First-principles data

According to PBEsol, SnSeO (P3_1) (-0.5% (0001) biaxial strain) has a calculated smallest valence-to-conduction band gap at the same k-point of 1.233 eV. Experiment gives unstrained MgGeO3 (Pbca) an optical gap of 5.68 eV (polycrystal, 295 K, diffuse reflectance). At the MN15 level, post-perovskite MgGeO3 (Cmcm) (+1% biaxial strain in the (001) plane) shows a calculated smallest valence-to-conduction band gap at the same k-point of 6.922 eV.